DFT results

evGW@r2SCAN gives tetragonal dibarium germanate (Ba2GeO4) (I4/mmm) a calculated lowest direct bandgap of 5.402 eV.
GW (G0W0 from r2SCAN) gives ZnAl4P4S (R3m) (on the lattice of ZnGa4P4S) a calculated lowest direct bandgap of 3.463 eV.
When SrTe (Fm-3m) at ambient pressure is measured, the smallest direct gap is 3.6 eV (optical spectroscopy). DD-r2SCANH predicts that hexagonal strontium monotelluride (SrTe) (P6_3/mmc) (at 1.5 GPa) has a calculated lowest direct bandgap of 3.406 eV.
HSE predicts that trigonal HgCd5Se4Te2 (P3m1) (+1.5% uniaxial strain along [11-20]) has a calculated lowest direct bandgap of 0.512 eV, an E_strain of 0.921 meV/atom and a uniaxial stress (tension positive) of 0.631 GPa.
HSE predicts that AgCuHgSiTe4 (I-4) has a calculated lowest direct bandgap of 0.708 eV and a hole effective mass (harmonic mean over directions) of 0.181 m_0.
PBEsol+D3(BJ) gives In2PbBr6 (R3) a calculated lowest direct bandgap of 1.916 eV.
GGA-PBEsol gives tetragonal ordered LiNaS0.5Te0.5 (P4mm) a calculated lowest direct bandgap of 1.487 eV.
DD-RSH-CAM+SOC gives monoclinic Na2TeSOF4 (Cm) a calculated lowest direct bandgap of 5.976 eV.